Simulation summary

- Ti4Co in I4/m, (100) face, 7.0 Å film: BEEF-vdW workfunction 3.7 eV
- D4 silver antimony telluride, Cl substituting for Te, 12.5% Cl: r²SCAN (remark: doubtful: the k-mesh, or the interpolation on it, may be too coarse) average distance from the impurity site to the 6 nearest atoms 2.991 angstrom, ΔV_atom/V_atom -0.846 %
- Ba6Mg6In4GaGe in P-62m: r²SCAN (remark: doubtful: it relaxed to a cell whose proportions differ from the given one's by over 8%) speed of sound (shear waves, polycrystal) 1.728 km/s, ΘD (elastic) 178.9 K
- Hg2Zn3S5 in Imm2, (100) face, 7.8 Å film: HISS+SOC E_vac − E_VBM 6.9 eV
- PbZnTe2 in P3m1, 2D sheet, 2 layers: GGA-PBEsol (remark: doubtful) CBM depth below vacuum 4.5 eV
- CoNi2Te2 in Ibam, (010) face, 10.4 Å film: MACE-MPA-0 (machine-learned potential) surface energy σ 0.2 J m⁻²
- Y2C3N6 in P-1, Cr substituting for Y, 1 in 6: vdW-DF2 (remark: doubtful: it includes the strain energy of another functional's geometry) substitution energy 5.6 eV
- MgInAl in P4/nmm, (100) surface, 7.7 Å film: LDA (remark: doubtful: it includes the strain energy of another functional's geometry) surface energy σ 0.7 J m⁻²
- cobalt monogermanide in Pnma, (100) face, 10.7 Å film: SevenNet-l3i5 (machine-learned potential) surface energy σ 1.7 J m⁻²
- NaAuSe2 in P21/c, (010) surface, 4.2 Å film: vdW-DF-cx (remark: doubtful: it includes the strain energy of another functional's geometry) surface energy σ 0.5 J m⁻²
- TiTa2NbCo8 in Cm, Zr substituting for Ta (next to 12 Co, 3 Ta and 1 Ti), 1 in 6: r²SCAN substitution energy -0.2 eV
- WAg in Cmme, (110) surface, 10.3 Å film: OFR2 workfunction 4.3 eV
- In4P3Sb in R3m, (11-20) face, 4.3 Å film: r²SCAN CBM depth below vacuum 3.5 eV
- LaCoAs2 in P4/nmm: GGA-PBEsol cell length a 3.898 angstrom, cell parameter along the c axis 10.21 angstrom, crystal density 7.443 g/cm^3, mean nearest-neighbour (NN) spacing 2.624 angstrom, shortest interatomic distance d_min 2.327 angstrom
- CaMgTeSO8 in P3m1: GGA-PBEsol E_form -1.8 eV per atom
- Zn3Se2Te in F222: evGW0@r2SCAN computed Eg 2.5 eV
- LaAu6Si2 in P4/mmm, neutral native La interstitial, 36-atom cell: r²SCAN maximum atomic displacement in the host lattice 3.589 angstrom
- NaScGe2O6 in C2/c: MACE-MPA-0 (machine-learned potential) average volume per atom 13 Å^3/atom [measured: volume = 12.38 Å³/atom (293 K, diffraction)]
- Ge2Si in C2, neutral Ge vacancy (site 4 of 4), 24-atom cell: r²SCAN computed HOMO-LUMO gap 0.000 eV
- In2GaAlP4 in P3m1, neutral native Al interstitial, 32-atom cell, from the pure elements: LDA (remark: doubtful: it includes the strain energy of another functional's geometry) formation energy E_f 1.9 eV
- LaYBC2 in I4mm, (100) face, 7.5 Å film: HSE12 CBM depth below vacuum 3.7 eV
- CaMg6Zn6 in P6/mmm, (10-11) face, 4.2 Å film: HSE workfunction 3.6 eV
- WIr3 in Pm-3m, Mo substituting for W, 1 in 8: vdW-DF2 (remark: doubtful: it includes the strain energy of another functional's geometry) substitution energy -0.1 eV
- UCu2Ge2 in I4/mmm, Y substituting for U, 1 in 5: GGA-PBEsol substitution energy -1.9 eV
- MgHg2ZnS4 in P3m1: PET-MAD-S 1.6 (machine-learned potential) E_form -0.8 eV per atom
- Cu4ZnSn in F-43m, Cd substituting for Sn, 1 in 4: r²SCAN density of states within about 0.4 eV of the Fermi energy 0.340 states/eV per atom
- MgCd4Te5 in R3m, (11-20) face, 6.9 Å film: SG4 (remark: doubtful: it includes the strain energy of another functional's geometry) surface energy σ 0.3 J m⁻²
- CaMgCu in P21/c, (110) face, 8.3 Å film: LDA workfunction 2.9 eV
- Pd2Ni2GeSi in P4mm, neutral Pd monovacancy (next to 4 Ge, 4 Ni, 4 Pd and 1 Si), 24-atom cell: HSE12 density of states within about 0.4 eV of the Fermi energy 0.155 states/eV per atom
- Ga2Al3P4As in Imm2: MS1 (remark: doubtful) electron effective mass m* 0.39 m_e
- CdHgTe2 in P21/c, sheet, 3 layers: rVV10 E_vac − E_VBM 5.4 eV
- PtOF2 in Pca21, 2D sheet, 1 layer: HSE06+D3 E_vac − E_VBM 10.5 eV